At the PET-MAD-S 1.6 (machine-learned potential) level, intermetallic Sc₄Zn₃Mg (space group R-3m, #166) shows a volume of 19.6 Å³/atom.
According to DFT (PBEsol), Na₅CuO₄ (sodium copper oxide) (space group C2/m, #12) has a volume of 13.8 Å³/atom.
According to PET-OMat-S (machine-learned potential), Y₂SbSe (space group C2/m, #12) has a volume of 27.0 Å³/atom.
As measured, unstrained Nb3Au (Pm-3n) has a volume of 17.66 Å³/atom (diffraction). At the DFT (LDA) level, Nb3Au (space group Pm-3n) (+1% biaxial strain in the (110) plane) shows a volume of 17.1 Å³/atom.
According to DFT (r2SCAN), InAl2As3 (space group Imm2) (-2.4% biaxial strain in the (001) plane) has a volume of 23.9 Å³/atom.
At the DFT (LDA) level, Mg2Cd3HgSe6 (space group P3m1) shows a volume of 27.1 Å³/atom.
According to r²SCAN-L, intermetallic CaCdAg₄ (space group F-43m, #216) has a volume of 20.8 Å³/atom.
At the TPSSh level, SnZnAuCuSe₄ (space group I-4, #82) shows a volume of 24.8 Å³/atom.
Measurements on ZnSe (F-43m) find a volume of 22.55 Å³/atom (diffraction). According to DFT (PBEsol), ZnSe (space group R3m) has a volume of 22.4 Å³/atom.
According to r²SCAN+rVV10, intermetallic W₂RuNi (space group P4/mmm, #123) has a volume of 13.8 Å³/atom.
At the DFT (PBEsol) level, LaSc₂AlN₄ (lanthanum scandium aluminum nitride) (space group Pmmm, #47) shows a volume of 12.3 Å³/atom.
At the hybrid DFT (HSE06) level, intermetallic Ca₂Ga₃Zn (space group Cm, #8) shows a volume of 21.3 Å³/atom.